Formula; Space group; Case; Functional; Remark; Result; measured
SnP₂S₆; No. 5; -; r²SCAN; -; electronic dielectric constant 5.03; SnP2S6 (R3): electronic permittivity = 6.645 (single crystal, in the basal plane, constant term A)
HgSb₄Se₇; No. 12; -; r2SCAN+rVV10; -; "crystallographic density Dx 6.26 g/cc; energy above the convex hull of competing phases 22 meV/atom; cohesive energy of the solid 2.83 eV/atom"; -
CaBeAs₂; No. 129; -; r2SCAN+rVV10, for the best-conducting or the mean polarisation; above a zero of ε1 at 2.19 eV that is too damped to count; lowest plasmon energy (best-conducting or mean polarization) 16.50 eV; -
Bi4ZrTi2O12; Aea2; -; r²SCAN; -; formation energy from the elements -2.31 eV/atom; -
HoPd₂Pb; No. 225; -; a learned potential, quasi-harmonic to first order, on a structure that the potential relaxed and DFT didn't; -; αc (300 K, MLIP) 17.6 ×10⁻⁶ K⁻¹; -
MoBeB4; P-6m2; -; time-dependent LDA; -; main peak position of the TDDFT energy-loss function 24.6 eV; -
Dion–Jacobson layered perovskite CsBa₂Ta₃O₁₀; -; -; HSE; -; calculated Eg (direct) 3.80 eV; -
RbSbO₂; No. 15; -; r²SCAN; -; calculated Eg (direct) 2.57 eV; -
Mg5InGa; Ima2; -; r²SCAN; -; "shear modulus G 23 GPa; modulus of elasticity 59 GPa"; -
ScRu₂Sb; No. 225; -; r2SCAN+rVV10; -; formation energy from the elements -0.67 eV/atom; -
NaLaO₂; No. 166; element: Na; r2SCAN, harmonic; -; square root of the one-axis MSD of sodium atoms at 298 K calculated with the r²SCAN functional 0.160 Å; -
HgBr; No. 139; -; r2SCAN+rVV10; without LO-TO splitting; highest phonon wavenumber at q = 0 (without LO–TO splitting) 209 1/cm; highest zone-centre phonon = 221 cm⁻¹ (tetragonal, Raman spectroscopy)